DFT results

Task: estimate the DFT (r2SCAN) result for CaAsO3 in P-1.
Answer: bulk modulus B 58 GPa

Q: What does r2SCAN+rVV10 give for FrTaCl6 in C2/c?
A: The average volume per atom is 29.0 Å³/atom.

Task: estimate the DFT (r2SCAN) result for Al3Zn3CuPd2 in P-62m.
Answer: elastic tensor component C11 222 GPa, elastic tensor component C12 112 GPa, elastic tensor component C13 89.1 GPa, elastic tensor component C33 180 GPa and elastic tensor component C44 43.9 GPa

Task: estimate the hybrid DFT (HSE06) result for C3H7NNiO7 in P212121.
Answer: largest unsigned sphere-projected magnetic moment among nickel sites 1.73 Bohr magnetons

Task: estimate the r2SCAN+rVV10 result for ordered CdTe0.25Se0.5S0.25 in I-42m.
Answer: energy separation between the two highest valence bands 0.00 eV

Task: estimate the DFT (r2SCAN) result for ZnCaOSe in Pnma.
Answer: Vzz(Se) -9.25 ×10²¹ V/m² and Se-site field-gradient asymmetry parameter 0.21

Q: What does DFT (r2SCAN) give for Nb2VMo3 in P4/mmm?
A: The number of electrons in occupied 4d states per Nb atom is 4.2, the mean energy of the filled niobium 4d states measured from the Fermi level is -2.16 eV, the number of electrons in occupied 3d states per V atom is 3.8, the mean energy of the filled vanadium 3d states measured from the Fermi level is -1.52 eV, the number of electrons in occupied 4d states per Mo atom is 5.3 and the mean energy of the filled molybdenum 4d states measured from the Fermi level is -2.04 eV.

Task: estimate the DFT (r2SCAN) result for Pd8Ga2As in C2/m.
Answer: interband part of Im ε(ω) at a photon energy of 3 eV 12 and interband part of Im ε(ω) at a photon energy of 5 eV 6.2

Task: estimate the DFT (r2SCAN) result for Al4PtNiY2 in Amm2.
Answer: average volume per atom 18.5 Å³/atom

Q: What does DFT (r2SCAN) give for CuPd6Sc in Fm-3m?
A: The Vzz(Sc) is 0.00 ×10²¹ V/m², the Vzz(Pd) is 10.1 ×10²¹ V/m², the Pd-site field-gradient asymmetry parameter is 0.20, the abs(CQ) for Pd is 162 MHz, the highest Pd NQR frequency is 48.1 MHz and the Vzz(Cu) is 0.00 ×10²¹ V/m².

Task: estimate the DFT (r2SCAN) result for Rh6NbTi5 in Immm.
Answer: elastic tensor component C44 84.3 GPa, elastic tensor component C55 92.3 GPa and elastic tensor component C66 73.4 GPa

Q: What does DFT (r2SCAN) give for ZnMg14CuO16 in P4/mmm?
A: The me* in the ab plane is 35 m₀ and the electron effective mass along c is 1.5 m₀.

Q: What does DFT (r2SCAN) give for C14 Al2Hf in P63/mmc?
A: The product of resistivity and electron mean free path along the least favourable axis is 41.0 ×10⁻¹⁶ Ω m².

Task: estimate the DFT (r2SCAN) result for IrRh3Ca2 in R-3m.
Answer: total magnetic moment per atom 0.12 μB/atom

Task: estimate the r2SCAN+U result for Mn4MgO8 in Imm2.
Answer: electron effective mass along c 0.90 m₀, electron effective mass along b 0.92 m₀ and effective electron mass in the a direction 1.0 m₀

Task: estimate the DFT (r2SCAN) result for Pt3Ru2 in R-3m.
Answer: density of states at the Fermi energy including spin-orbit interaction 1.02 per eV per atom and cohesive energy Ec including the spin-orbit interaction 5.53 eV atom⁻¹

Q: What does DFT (r2SCAN) give for Pr3SiN3Se2 in R-3?
A: The number of electrons in occupied 4p states per Se atom is 4.7 and the barycentre of the filled part of the Se 4p band referenced to the valence band edge Ev is -1.53 eV.

Task: estimate the r2SCAN+rVV10 result for ScRbFr2I6 in Fm-3m.
Answer: average volume per atom 48.7 Å³/atom

Task: estimate the DFT (r2SCAN) result for LiTlNpF6 in P-31c.
Answer: n-type DOS effective mass 36 m₀, effective conduction band density of states (300 K) 5.3e+21 per cm³, energy offset of the next same-spin conduction band 0.00 eV, valence-band density-of-states effective mass 34 m₀, valence-band effective DOS at room temperature 4.9e+21 per cm³ and energy offset ΔE to the next same-spin valence band 0.00 eV

Q: What does r2SCAN+rVV10 shifted to the HSE06 gap give for C9H9NO5S in P-1?
A: The E_onset (direct absorption, α = 1/μm) is 3.56 eV, the theoretical offset of the absorption onset above the band gap is 0.07 eV, the E_onset (direct absorption, α = 10/μm) is 3.67 eV, the α at 589 nm (direct transitions only) is 0.00 per μm and the maximum theoretical PV efficiency for a 0.5-micrometer-thick absorber (direct absorption only) is 1.1 %.

Task: estimate the r2SCAN+rVV10 result for PtKRbS2 in Imm2.
Answer: mean Bader basin volume V_Bader of Rb 25.2 Å^3, mean Bader basin volume V_Bader of K 20.9 Å^3, mean Bader basin volume V_Bader of Pt 23.8 Å^3 and mean Bader basin volume V_Bader of S 27.1 Å^3

Task: estimate the DFT (r2SCAN) result for La2Rh3 in Cmce.
Answer: mean interband ε″ (800–2500 nm) 39

Task: estimate the DFT (r2SCAN) result for northupite (Na3MgC2O6Cl).
Answer: mean Bader basin volume V_Bader of Na 8.9 Å^3, mean Bader basin volume V_Bader of Mg 4.6 Å^3, mean Bader basin volume V_Bader of C 3.4 Å^3, mean Bader basin volume V_Bader of O 15.0 Å^3 and mean Bader basin volume V_Bader of Cl 37.9 Å^3

Task: estimate the r2SCAN+U result for BiFeO3 in C2/m.
Answer: average volume per atom 12.3 Å³/atom
When BiFeO3 (R3c) is measured, the volume is 12.46 Å³/atom (298 K, diffraction).